First-principles data

Ti₄FeAl₅ (No. 123); WC; optical reflectance for 589 nm light: 50.95 %; optical constant n at 589 nm: 3.209; Im(ñ) at 589 nm: 2.908; optical constant n at 193 nm: 1.730; Im(ñ) at 193 nm: 2.619
Pb4SnSTe4 (I4mm); DFT-r2SCAN; average electron effective mass: 0.50 m0
Cd₂Zn₄S₃Se₃ (No. 156); PET-MAD-S 1.6+D3(BJ) (machine-learned potential); G_VRH: 22.94 GPa; Hill-averaged Young's modulus: 61.40 GPa; single-crystal elastic constant C11: 92.24 GPa; single-crystal elastic constant C12: 47.06 GPa; single-crystal elastic constant C13: 43.02 GPa; single-crystal elastic constant C33: 121.9 GPa
AlSBr (No. 11); r2SCAN+D3(BJ); average distance from the Br site to the atoms in its nearest-neighbour shell: 2.235 Å
ScSiS₃ (No. 162); r2SCAN+D3(BJ); E_f: -1.48 eV per atom
Ni₃Te₄ (No. 166), at p = 15 GPa; DFT-PBEsol; DOS near EF (about ±0.2 eV): 0.603 states/eV per atom
Ba₂MnS₃ (No. 62), fixed Ba₂ZnS₃ cell; PBEsol+DMFT; largest persistent d-electron local moment in the paramagnet: 4.707 μB; largest equal-time local magnetic moment of any d shell: 4.739 μB
Ga₂S₃ (No. 166), at p = 3 GPa; r2SCAN+D3(BJ); volume per atom: 17.7 Å^3/atom [experiment: Ga2S3 (Cc) at ambient pressure: volume 21.34 Å³/atom (294 K, diffraction)]
ZrMoSn₂S₈ (No. 12); BEEF-vdW (remark: doubtful: it includes the strain energy of another functional's geometry); E_f: -0.69 eV per atom
tetragonal SrZrO₃; DFT-PBEsol; static relative permittivity: 50.0 [experiment: SrZrO3 (Pnma): static permittivity 38 (ceramic, 293 K)]
TiAlO₃ (No. 148), ε_biax = +0.5% in the (0001) plane; mBEEF; magnetization M: 0.20 μB per atom
BaCuO₂ (No. 129); MS2 (remark: doubtful: it includes the strain energy of another functional's geometry); E_f: -1.71 eV per atom
Ru3PtNiAl5 (P4mm), +4.5% shear strain between [001] and [100]; HSEsol+SOC; computed E_gap: 0.00 eV
PbCa₃O₄ (No. 221); SCAN+rVV10; E_f: -2.71 eV per atom
Cu₃NbS₃Se (No. 160); DFT-PBEsol; computed E_gap: 1.54 eV
LaHgGa (No. 194); PET-OMat-S (machine-learned potential); K0: 55 GPa
NaCl-type CdSe, -1.5% uniaxial strain parallel to [001]; DFT-PBEsol; DOS near EF (about ±0.2 eV): 0.295 states/eV per atom; average band velocity magnitude at EF: 4.279 10⁵ m/s; strain energy: 1.698 meV per atom; tension-positive uniaxial stress: -1.668 GPa
Hf₂Ga₃ (No. 63); DFT-PBEsol; DOS near EF (about ±0.2 eV): 0.352 states/eV per atom
monoclinic WO₃ (No. 14); DFT-PBEsol (remark: doubtful); mh* (harmonic average over directions): 1.806 m0
NaBaHgBi (No. 216), ε_biax = +0.5% in the (111) plane; PET-OMAD-S (machine-learned potential); volume per atom: 32.4 Å^3/atom
MgNa₂SiSe₄ (No. 121); PET-OMat-S (machine-learned potential) (remark: without LO-TO splitting); top zone-centre optical mode: 421 cm⁻¹
Ti₃Co₅ (No. 65), +1% uniaxial strain parallel to [001]; PBEsol+DMFT; largest persistent d-electron local moment in the paramagnet: 0.350 μB; largest equal-time local magnetic moment of any d shell: 1.615 μB; quasiparticle mass renormalization: 1.526
TcPt₃O₆ (No. 65); DFT-HSE06; DOS near EF (about ±0.2 eV): 0.169 states/eV per atom
Hg3Sn3Se4Te2 (C2/m); DFT-PBEsol; volume per atom: 26.1 Å^3/atom